compound; space group; system; theory; result; measured
Na3VO3S; R3c; -; r2SCAN+rVV10; energy of formation -2.11 eV per atom; -
NaLi3WO5; P21; -; r2SCAN; net moment 0.00 μB per atom; -
AgAlP2S6; C2; -; rev-vdW-DF2; "density 3.18 g/cm³; energy above competing phases -15 meV/atom"; -
PtSbS; Pca2_1; -; r2SCAN, from the optical spectrum; plasma energy of the free electrons 2.32 eV; -
LiIrO3; R3c; -; r2SCAN; energy of formation -1.26 eV per atom; -
Na5Pt3B; P-62m; -; r2SCAN; "width of the clear window above the lowest plasmon 0.00 eV; width of the hyperbolic range of photon energy 0.00 eV; chroma C* 13; lightness L* 78; redness a* -1; yellowness b* 13"; -
TbOCl; R-3m; -; r2SCAN+rVV10; "density 6.01 g/cm³; energy above competing phases 24 meV/atom"; -
ThNbN3; R3c; -; r2SCAN; volume 13.4 Å³ per atom; -
SrNi2As2; I4/mmm; -; a learned potential, Reuss's bound at 300 K, on a structure that the potential relaxed and DFT didn't; Reuss bulk modulus at 300 K by a learned potential 60.4 GPa; -
Ca2VN3; P-1; -; r2SCAN+rVV10; net moment 0.00 μB per atom; -
NdAsTe; Pnma; -; r2SCAN+rVV10; volume 27.0 Å³ per atom; -
SrPtAl; Pnma; -; r2SCAN; "mean absorption of a small sphere in water from 700 to 1350 nm 6.1 μm² per μm³; mean absorption of a small sphere in water from 400 to 700 nm 23.3 μm² per μm³"; -
BaPbAl4O8; Imm2; -; HSE06; volume 14.1 Å³ per atom; -
Cs2TeSe2S2; C2/m; -; r2SCAN+rVV10; volume 33.3 Å³ per atom; -
O3-LiCoO2; -; -; Slack's formula on r2SCAN+U's elastic constants; lattice thermal conductivity at 300 K by Slack's formula 40.1 W/(m K); thermal conductivity = 4 W/(m K) (polycrystal, 280 K, steady-state)
LiAgCrO4; R-3; no spin; r2SCAN+rVV10; energy of formation -1.63 eV per atom; -